compound; space group; system; experiment; method; result
MgLi₇; P6̄m2, no. 187; Ag incorporated on the Mg sublattice, 1 in 6; -; r2SCAN meta-GGA; substitution energy -0.2 eV
epsilon-indium(II) selenide; -; two-dimensional structure, 1 layer; InSe (P-6m2): optical gap 1.9 eV (film, 2 layers, 300 K, photoluminescence); DFT-LDA; calculated smallest direct gap 1.547 eV